Q: What does SevenNet-l3i5 (machine-learned potential) give for Zr2Co2Au [P4/mbm, #127]?
A: The mean atomic volume is 16.6 Å³/atom.

Q: What does r2SCAN meta-GGA give for CaRhSi [P4/nmm, #129]?
A: The mean atomic volume is 19.5 Å³/atom.

Task: estimate the Stillinger-Weber (force field) result for Zn6TeS5 [P31m, #157].
Answer: mean atomic volume 21.3 Å³/atom

Q: What does PET-MAD-S 1.6 (machine-learned potential) give for Mg3RhAl3Si2 [P-62m, #189]?
A: The mean atomic volume is 16.9 Å³/atom.

Task: estimate the SCAN+rVV10 result for MgCd2ZnS4 [P-42m, #111].
Answer: mean atomic volume 22.7 Å³/atom

Task: estimate the DFT (PBEsol) result for ScAu5 [P-62m, #189].
Answer: mean atomic volume 17.3 Å³/atom

Q: What does HSE06 hybrid DFT give for Ba4Au3Zn [Pmm2, #25]?
A: The mean atomic volume is 35.4 Å³/atom.

Q: What does PET-OMat-S (machine-learned potential) give for Y8CoIr3Pd2 [Pm, #6]?
A: The mean atomic volume is 22.8 Å³/atom.

Task: estimate the DFT (PBEsol) result for Ta4Nb4Ru [I4/mmm, #139].
Answer: mean atomic volume 17.0 Å³/atom

Q: What does DFT (PBEsol) give for MgCd3Cu6Ga2 [P3m1, #156]?
A: The mean atomic volume is 14.5 Å³/atom.

Task: estimate the PET-OMAD-S (machine-learned potential) result for TaNb2Mo5C8 [Pm, #6].
Answer: mean atomic volume 10.6 Å³/atom

Q: What does r2SCAN meta-GGA give for MoWSb3 [Cm, #8]?
A: The mean atomic volume is 21.3 Å³/atom.

Task: estimate the DFT (PBEsol) result for LiBa2Sr2Bi3O12 [Fmmm, #69].
Answer: mean atomic volume 14.8 Å³/atom

Task: estimate the DFT (PBEsol) result for RbSb [P2_1/c, #14].
Answer: mean atomic volume 41.2 Å³/atom
As measured, it has a volume of 41.24 Å³/atom (293 K, diffraction).

Task: estimate the r2SCAN meta-GGA result for hcp gold [P6_3/mmc, #194].
Answer: mean atomic volume 17.6 Å³/atom
In the lab, it shows a volume of 17.77 Å³/atom (diffraction).

Q: What does r²SCAN+rVV10 give for Li4PtO4 [I4/m]?
A: The mean atomic volume is 9.4 Å³/atom.